Computed values

Y2Zr3O9 (P-1, no. 2) by r2SCAN meta-GGA => formation enthalpy -3.79 eV/atom
TlBi3O4I2 (Amm2, no. 38) by a fit to the RPA's screening (on r2SCAN's bands) => inverse screening length 1.23 Å⁻¹
Zr(CN2)2 (Pbcn, no. 60) by r2SCAN+D4 => low-frequency dielectric constant 13.9
arsenious oxide (As4O6) (I-43m, no. 217) by HSE06 hybrid DFT => calculated direct band gap 4.35 eV [measured: As4O6 (monoclinic, P21/c): band gap = 4.0 eV]
RbSnCl2F (Cmcm, no. 63) by HSE06 hybrid DFT => calculated band-gap energy 4.40 eV
YMgOsH6 (F-43m) by r2SCAN meta-GGA => formation enthalpy -0.43 eV/atom
Ba2TaN3 (C2/c, no. 15) by an independent-particle absorption spectrum (r2SCAN+rVV10, shifted to HSE06's gap) => Δn at 589 nm 0.068, refractive index at 589 nm 2.51, calculated offset of the absorption edge above Eg 0.07 eV
LiZn2Ge (Fm-3m, no. 225) by r2SCAN meta-GGA => photon-energy span of the hyperbolic band 0.00 eV, chroma C* 2, L* value 90, CIE a* -2, CIELAB b* 0.00, smallest eigenvalue of the plasma frequency tensor 7.93 eV
NeCaF2 (Fm-3m, no. 225) by r2SCAN meta-GGA => formation enthalpy -2.99 eV/atom
NaZnP (P213, no. 198) by HSE06 hybrid DFT => calculated band-gap energy 2.03 eV
HfBeSi (P63/mmc, no. 194) by phonons alone in r2SCAN, at 300 K => electron MFP at 300 K from r²SCAN 33.8 nm
NaAsTe2 (R-3m, no. 166) by the learned potential PET-MAD, at its own relaxed structure and not DFT's => volume after relaxation with a machine learning potential 28.61 Å³ per atom, MLFF-predicted E_form after MLFF relaxation -0.427 eV/atom, machine-learned force field energy above the hull of competing phases at MLFF-optimised geometries 44 meV atom⁻¹
Ag3Ga (Pmmn, no. 59) by r2SCAN meta-GGA => r2SCAN logarithmically averaged phonon energy ħω_log 9.0 meV, clean-limit London penetration depth (r2SCAN) 31 nm, intrinsic coherence length ξ0 from r²SCAN 1715 nm, electron–phonon coupling constant times mean square phonon energy in r2SCAN 61 meV²
Zr2BBi (P63/mmc) by DFT (PBEsol) => density 8.64 g/cm3, total density of states (TDOS) at EF 0.48 per eV per atom
ordered NaI0.75Br0.25 (Pm-3m, no. 221) by r2SCAN+rVV10 => volume per atom 31.1 Å³ per atom
VBe4C3 (R-3m, no. 166) by r2SCAN meta-GGA => formation enthalpy -0.33 eV/atom
K2SiP2 (Ibam, no. 72) by G0W0 from r2SCAN => energy difference between the lowest direct and fundamental quasiparticle gaps (G₀W₀, r²SCAN starting point) 0.54 eV
YbMg4S5 (I4/m, no. 87) by HSE06 hybrid DFT => calculated direct band gap 2.13 eV
CaPd3H2 (P4/mmm) by r2SCAN meta-GGA => volume per atom 12.2 Å³ per atom
RbVO2F2 (Amm2, no. 38) by HSE06 hybrid DFT => calculated band-gap energy 3.43 eV
LiLaGeSe4 (P21/m, no. 11) by DFT (PBEsol) => volume per atom 25.4 Å³ per atom
SrB2S4 (I422) by r2SCAN meta-GGA => density 2.88 g/cm3, E_hull (compound itself excluded from the hull) -17 meV atom⁻¹, cohesive energy 4.81 eV/atom
α-rhombohedral elemental boron by r2SCAN meta-GGA => volume per atom 7.2 Å³ per atom [measured: volume = 7.32 Å³/atom (diffraction)]
BaCl2·2H2O (P21/c, no. 14) by r2SCAN meta-GGA => volume per atom 14.5 Å³ per atom [measured: volume = 14.52 Å³/atom (diffraction)]